According to GFN1-xTB (tight binding), anatase (TiO2) has a volume of 10.2 Å³ per atom. As measured, it has a volume of 11.35 Å³/atom (298 K, diffraction).
At the rev-vdW-DF2 level, SnGe2Sb2Se6 (R3m, #160) (remark: doubtful: the average over energy may be far from the value at the Fermi level itself, and can even change the other way) shows an average DOS within approximately ±0.4 eV of the Fermi level of 0.196 states/eV per atom.